DFT-LDA run on niobium disulfide(100) surface (No. 136), 9.0 Å slab finished: DOS within ~0.2 eV of EF = 0.871 states/eV per atom
DFT (PBEsol) run on IrCuAl2(110) surface (No. 123), 4.2 Å slab finished: DOS within ~0.2 eV of EF = 0.552 states/eV per atom
DFT (PBE) run on delta′-niobium nitride finished: DOS within ~0.2 eV of EF = 0.204 states/eV per atom, average electron speed at the Fermi level = 4.527 10⁵ m/s
DFT (PBE) run on gold, slab model of the (111) surface, approximately 12 Å thick, with Ni on the outermost Au sites finished: DOS within ~0.2 eV of EF = 1.435 states/eV per atom, spin polarization near the Fermi level = -76.18 %, highest spin magnetic moment among all atomic sites = 0.699 Bohr magnetons
DFT (PBE) run on CsCl-type RuSi (Pm-3m), (110) surface, 4.2 Å film (remark: doubtful) finished: DOS within ~0.2 eV of EF = 0.783 states/eV per atom
rev-vdW-DF2 run on NbHfSe2Te2 (P2/m), sheet, 1 layer finished: DOS within ~0.2 eV of EF = 0.556 states/eV per atom
RPBE run on PtPdSi2(010) surface (No. 26), 6.0 Å slab finished: DOS within ~0.2 eV of EF = 0.494 states/eV per atom
WC run on C54 titanium digermanide(001) surface, 11.0 Å slab finished: DOS within ~0.2 eV of EF = 0.757 states/eV per atom
r2SCAN meta-GGA run on Ti2VC3 (Immm), (001) surface, 18.0 Å film finished: DOS within ~0.2 eV of EF = 0.312 states/eV per atom
r2SCAN meta-GGA run on Ti4CN(100) surface (No. 119), 8.3 Å slab finished: DOS within ~0.2 eV of EF = 0.493 states/eV per atom
DFT (PBEsol) run on 1T-nickel ditelluride(10-10) surface, 9.9 Å slab finished: DOS within ~0.2 eV of EF = 0.496 states/eV per atom
revPBE run on NiAl4(001) surface (No. 87), 9.7 Å slab finished: DOS within ~0.2 eV of EF = 0.326 states/eV per atom
DFT (PBE) run on orthorhombic platinum silicide(100) surface (No. 62), 11.3 Å slab finished: DOS within ~0.2 eV of EF = 0.290 states/eV per atom
WC run on TiMoFe2 (No. 123) finished: DOS within ~0.2 eV of EF = 0.866 states/eV per atom, average electron speed at the Fermi level = 2.953 10⁵ m/s, spin polarization near the Fermi level = 44.47 %, highest spin magnetic moment among all atomic sites = 1.188 Bohr magnetons
RPBE run on TiWSi4 (Amm2), (010) surface, 10.0 Å film finished: DOS within ~0.2 eV of EF = 0.565 states/eV per atom
DFT (PBEsol) run on 2H-silver(10-10) surface, 9.9 Å slab finished: DOS within ~0.2 eV of EF = 0.289 states/eV per atom
vdW-DF2 run on WMoO5(010) surface (No. 38), 9.3 Å slab finished: DOS within ~0.2 eV of EF = 0.324 states/eV per atom
DFT (PBEsol) run on lutetium nickel borocarbide(100) surface (No. 139), 3.4 Å slab finished: DOS within ~0.2 eV of EF = 0.511 states/eV per atom
DFT-LDA run on lanthanum monoxide (No. 225) finished: DOS within ~0.2 eV of EF = 0.497 states/eV per atom, average electron speed at the Fermi level = 7.039 10⁵ m/s
DFT (PBEsol) run on MgIn3 (No. 139) finished: DOS within ~0.2 eV of EF = 0.436 states/eV per atom, average electron speed at the Fermi level = 12.16 10⁵ m/s
r2SCAN meta-GGA run on YRu2Si2 (I4/mmm), (100) surface, 8.3 Å film (remark: doubtful: the average over energy may be far from the value at the Fermi level itself, and can even change the other way) finished: DOS within ~0.2 eV of EF = 0.690 states/eV per atom
DFT (PBEsol) run on PdZn, (101) film, about 9 Å thick, with Mg for the outermost Zn finished: DOS within ~0.2 eV of EF = 0.323 states/eV per atom
DFT (PBEsol) run on YAgSb2 (P4/nmm), (100) surface, 6.4 Å film (remark: doubtful) finished: DOS within ~0.2 eV of EF = 0.483 states/eV per atom
r2SCAN meta-GGA run on L10 NiPt (P4/mmm) finished: DOS within ~0.2 eV of EF = 0.996 states/eV per atom, average electron speed at the Fermi level = 4.247 10⁵ m/s, spin polarization near the Fermi level = -61.50 %, highest spin magnetic moment among all atomic sites = 0.887 Bohr magnetons [observed: Ni0.5Pt0.5 (alloy, Fm-3m): ordered moment = 0.28 μB (for Ni, magnetic diffuse neutron scattering)]